Pd2Se2TeS [P21] | DFT-PBEsol | ΔH_f: -0.26 eV per atom
NiRuSi4 [#12], (1 0 0)-oriented surface, film 18.8 angstroms in thickness | PET-OMat-S (machine-learned potential) | surface energy: 1.23 J m-2
Si5C2Ge3 [#44], (1 0 0)-oriented surface, film 3.5 angstroms in thickness | DFT-PBEsol | calculated direct band gap: 0.733 eV
Hg3AsSe3SI [P63mc] | r2SCAN+D3(BJ) | m_e*: 0.24 m₀
Ni4GeSi [#31] | DFT (r2SCAN) | volume per atom: 11.1 Å3/atom
laitakarite (Bi4Se3) [R-3m], neutral Se vacancy (6-fold site), under +0.8% of biaxial strain in the (0001) plane, 28-atom cell, Bi-rich | PET-MAD-S 1.6+D3(BJ) (machine-learned potential) | defect formation enthalpy ΔH_f: 1.56 eV
Sn4S5Se3 [#6], I at the Se position (I_Se) (site 3 of 3), 1 out of 6 | PBE+D3(BJ) | a-axis lattice constant: 6.495 Å | cell parameter along the b axis: 3.758 Å | c: 12.03 Å | average of the 3 shortest interatomic distances from the doping site: 3.034 Å | volumetric strain based on volume per atom: 2.889 %
InPd [#221] | DFT-PBEsol | a-axis lattice constant: 3.249 Å | ρ: 10.71 g/cm3 | mean distance to the closest neighbouring atom: 2.814 Å | smallest interatomic separation: 2.814 Å; vs observed: a = 3.22 Å (CsCl type)
wurtzite silver bromide | DFT-PBEsol | calculated direct band gap: 0.909 eV; vs observed: AgBr (phase not stated): smallest direct gap = 4.44 eV (4.2 K, exciton peak plus binding energy, optical absorption)
CaF2, (111) film, about 9 Å thick | DFT (r2SCAN) | electron affinity χ: 0.99 eV
HgNa2O2 [#139], (1 1 0)-oriented surface, film 9.8 angstroms in thickness | PBE0@PBE | electron affinity χ: 2.33 eV
orthorhombic GeS [Pnma], sheet, 3 layers | HSE06@PBE | electron affinity χ: 3.27 eV; vs observed: GeS (Pnma): electron affinity = 4.11 eV (photoemission ionisation energy minus band gap)